Q: What does DFT-PBEsol give for Na2YInO4 (P2/m)?
A: The Debye temperature from elastic constants is 466.4 K.

Task: estimate the DFT-PBEsol result for hexagonal Ni3Sn (+1.6% biaxial strain parallel to (10-10)).
Answer: calculated band gap Eg 0.00 eV
Experiment gives unstrained Ni3Sn (P63/mmc) a band gap of 0 eV (metallic, no gap).

Q: What does MS1 give for Hf2VS2Se4 (P3m1) (on the lattice of Hf2ZrS2Se4)?
A: The average DOS within approximately ±0.2 eV of the Fermi level is 0.264 states/eV per atom, the spin polarization near EF is 80.35 % and the largest atomic spin magnetic moment is 1.584 Bohr magnetons.

Q: What does DFT-HSE06 give for K2NaI3 (Immm)?
A: The enthalpy of formation is -1.61 eV/atom.